{"compound": "NiRu2B2", "space_group": "P4/mbm", "method": "r²SCAN", "bulk modulus [GPa]": 331}
{"compound": "CrH", "space_group": "P63/mmc", "expt.": "bulk modulus = 248 GPa (298 K, DAC XRD compression)", "method": "r²SCAN", "bulk modulus [GPa]": 84}
{"compound": "cubic MgZrF6", "method": "r²SCAN", "bulk modulus [GPa]": 82}
{"compound": "orthorhombic TlAuTe", "space_group": "#51", "method": "r2SCAN+rVV10", "bulk modulus [GPa]": 27}
{"compound": "NbIr3", "space_group": "Pm-3m", "method": "GGA-PBE", "bulk modulus [GPa]": 316}
{"compound": "orthorhombic CuSiO3", "space_group": "#51", "method": "r2SCAN+rVV10", "bulk modulus [GPa]": 62}
{"compound": "orthorhombic Bi2O3", "space_group": "#36", "expt.": "Bi2O3 (alpha, monoclinic, P21/c): bulk modulus = 85.4 GPa (powder, 300 K, high-pressure synchrotron XRD)", "method": "r2SCAN+rVV10", "bulk modulus [GPa]": 28}
{"compound": "orthorhombic Hf2ZnC", "space_group": "#63", "method": "r²SCAN", "bulk modulus [GPa]": 146}